Computed values

formula, symmetry, case, theory, average volume per atom [Å^3/atom], experiment
BaSnO2S, P4/mmm, -, r2SCAN meta-GGA, 17.9, -
ZrSe2, "P-3m1, no. 164", -, DFT-LDA, 23.3, -
Fe3Co2Ni3, "P-4m2, no. 115", -, PET-OMat-S (machine-learned potential), 11.2, -
AuIn2, Fm-3m, -, DFT (PBEsol), 23.3, volume = 22.91 Å³/atom (diffraction)
MnFe3, "P4/mmm, no. 123", -, DFT (PBEsol), 10.8, -
bcc Ti, -, -, DFT (PBEsol), 16.5, "volume = 17.68 Å³/atom (298 K, diffraction)"
GdYTe2, "P-6m2, no. 187", +2.4% isotropic strain within the (11-20) plane, DFT (PBEsol), 29.6, -
RuIr, "P-3m1, no. 164", -, MACE-MPA-0 (machine-learned potential), 14.1, -